Benchmark for Ba3La2(CO3)5F2 (C2/m)

Volume. Calculations give 13.44 Å³/atom with r2SCAN. Experiment gives 13.46 Å³/atom (diffraction).